Calculated properties

In4SeS in Amm2, +0.5% biaxial strain in the (001) plane | PBEsol | cell volume per atom: 25 A^3/atom
Rb2Al2PbSn in P4mm, #99, +2.25% shear strain between [110] and [001] | PBEsol | strain energy per atom: 0.475 meV per atom | τ: 0.206 GPa
LaZn2GeSb in P4/nmm, #129 | OFR2 (remark: doubtful: it includes the strain energy of another functional's geometry) | formation energy from the elements: -0.4 eV/atom
B2PAs in P3m1, #156, -1.2% biaxial strain in the (0001) plane | HSE06@PBE | calculated E_g: 1.5 eV
Fe3Pt2PdNi6 in Pmm2, #25, at 7.5 GPa | PBEsol | lattice parameter a: 3.577 Å | cell length b: 3.611 Å | lattice parameter c: 10.71 Å | crystallographic density D_x: 12.20 g cm⁻³ | mean nearest-neighbour (NN) spacing: 2.490 Å | shortest Pt nearest-neighbour distance: 2.528 Å
Fe3Pt in P2/m, #10 | LDA (VWN) | near-Fermi-level density of states (DOS, window half-width ≈ 0.2 eV): 0.866 states/eV per atom | mean carrier speed at the Fermi energy: 3.264 10⁵ m/s | DOS spin polarization near E_F: -38.54 % | highest spin moment of any atom: 2.657 Bohr magnetons; vs experiment: Fe3Pt (ordered fcc, Pm-3m): ordered moment 2.7 μB (for Fe)
ordered Ga0.125Al0.875P0.25As0.75 in Pm, #6 | HSE06 | calculated E_g: 2.1 eV
GeTi4S7Se3 in P3m1 | r2SCAN+rVV10 | formation energy from the elements: -1.3 eV/atom
U3RuRh2Sn3 in P-6, #174, +1.5% biaxial strain in the (0001) plane, other dimensions held | PBEsol | total magnetic moment per atom: 0.6 Bohr magnetons per atom
normal spinel magnesium aluminium oxide, +1.5% uniaxial strain along [111], other dimensions held | HSE06+BSE | reflectance at 589 nm: 7.890 % | n at 589 nm: 1.781; vs experiment: unstrained MgAl2O4 (spinel, Fd-3m): refractive index 1.72 (visible light)
Ru2CoAl in P4/mmm, #123 | PBEsol | formation energy from the elements: -0.2 eV/atom
Hg2SnSiAs4 in Ama2 | PET-OMAD-S (machine-learned potential) | cell volume per atom: 26 A^3/atom
La4NiAg2Ga in R-3m, #166 | r2SCAN | formation energy from the elements: -0.3 eV/atom
N (elemental nitrogen) in C2/c, #15 | DD-r2SCANH | calculated E_g: 14.9 eV; vs experiment: N2 (Pa-3): optical gap 8.5 eV (film, 6 K, VUV absorption)
YHg2Ga2 in I4/mmm | WC | near-Fermi-level density of states (DOS, window half-width ≈ 0.2 eV): 0.229 states/eV per atom
Si2HCl5 in P2_1/c, #14, at 1 GPa | r2SCAN+D3(BJ) | cell volume per atom: 24 A^3/atom
ZrRhAgSn in F-43m, #216 | PBEsol | cell volume per atom: 18 A^3/atom
BaIrRh2In4 in R-3m, #166, +3% biaxial strain in the (11-20) plane | PBEsol | near-Fermi-level density of states (DOS, window half-width ≈ 0.2 eV): 0.549 states/eV per atom | strain energy per atom: 15.45 meV per atom | average of the two in-plane principal stresses (tension taken as positive): 3.459 GPa
MgZn2S3 in C2221 | PBEsol | formation energy from the elements: -1.0 eV/atom
ordered CsCaP0.5As0.5 in P4mm, #99 | HSE06 | compression modulus: 22 GPa
Fe5PtPdNi3 in P4mm, #99 | N12 | near-Fermi-level density of states (DOS, window half-width ≈ 0.2 eV): 0.729 states/eV per atom | DOS spin polarization near E_F: -54.49 % | highest spin moment of any atom: 2.704 Bohr magnetons
2H-molybdenum(IV) telluride, +1.5% biaxial strain in the (11-20) plane | HSE06 (remark: doubtful) | directionally averaged hole effective mass (harmonic mean): 1.210 m₀
CaSnS2 in P4/nmm, #129, started as P21/m | vdW-DF-cx | stiffness matrix element C33: 135.2 GPa | stiffness matrix element C44: 18.40 GPa | ν (Hill average): 0.260 | polycrystalline P-wave velocity: 5.136 km/s | v_t (polycrystal): 2.924 km/s | Debye temperature (elastic): 335.8 K
Ti4SiC3 in P63/mmc | PET-OMAD-S (machine-learned potential) | cell volume per atom: 11 A^3/atom